Computed values

Task: estimate the rigid-ion Morse (force field) result for ordered Sn0.5Si0.5O2 in Imm2 (remark: without LO-TO splitting).
Answer: ω_max(Γ) 1025 cm^-1

Q: What does RPBE give for HgAs2O6 in P-31m (remark: without LO-TO splitting)?
A: The ω_max(Γ) is 658 cm^-1.

Task: estimate the DFT (PBE) result for InAgO (indium silver oxide) in F-43m (remark: without LO-TO splitting).
Answer: ω_max(Γ) 110 cm^-1

Q: What does DFT (PBEsol) give for Al5P4As in Imm2 (-1% uniaxial strain along [100]) (remark: without LO-TO splitting)?
A: The ω_max(Γ) is 445 cm^-1.

Task: estimate the GFN1-xTB (tight binding) result for zincblende Si0.5Ge0.5 in F-43m (remark: without LO-TO splitting).
Answer: ω_max(Γ) 332 cm^-1
In the lab, Si0.5Ge0.5 (diamond-type random alloy, Fd-3m) shows a highest zone-centre phonon of 490 cm⁻¹ (film, 300 K, Raman scattering).

Q: What does PET-OMat-S (machine-learned potential) give for ZnMg5SSe5 in Pm (remark: without LO-TO splitting)?
A: The ω_max(Γ) is 336 cm^-1.

Task: estimate the Tersoff (force field) result for ordered Si0.25Ge0.75 in P-6m2 (-1% uniaxial strain along [1-100]) (remark: without LO-TO splitting).
Answer: ω_max(Γ) 500 cm^-1

Task: estimate the DFT-LDA result for α-SnO in P4/nmm (+2.4% uniaxial strain along [001]) (remark: without LO-TO splitting).
Answer: ω_max(Γ) 473 cm^-1

Q: What does MACE-MPA-0 (machine-learned potential) give for Pb2FeBiO6 (lead iron bismuth oxide) in Fm-3m (remark: not the ground state; without LO-TO splitting)?
A: The ω_max(Γ) is 644 cm^-1.

Q: What does MEAM (force field) give for rock-salt TiN in Fm-3m (-1.5% biaxial strain in the (001) plane) (remark: without LO-TO splitting)?
A: The ω_max(Γ) is 501 cm^-1.

Q: What does DFT-LDA give for ordered Cd0.5Hg0.5S in P3m1 (+2.4% biaxial strain in the (10-10) plane, other dimensions held) (remark: without LO-TO splitting)?
A: The ω_max(Γ) is 288 cm^-1.

Task: estimate the DFT (PBEsol) result for a sheet of MoS2 (molybdenum sulfide) (remark: without LO-TO splitting).
Answer: ω_max(Γ) 472 cm^-1

Task: estimate the PBE+D3(BJ) result for TiSe2 in P-3m1 (on the lattice of SnSe2) (remark: without LO-TO splitting).
Answer: ω_max(Γ) 223 cm^-1

Task: estimate the SevenNet-0 (machine-learned potential) result for AlPO4 in I-4 (remark: without LO-TO splitting).
Answer: ω_max(Γ) 1083 cm^-1

Q: What does DFT (PBE) give for MoSi2-type Al2Os (-0.8% biaxial strain in the (001) plane) (remark: without LO-TO splitting)?
A: The ω_max(Γ) is 456 cm^-1.

Q: What does GFN1-xTB (tight binding) give for Al4PAs2Sb in R3m (remark: without LO-TO splitting)?
A: The ω_max(Γ) is 414 cm^-1.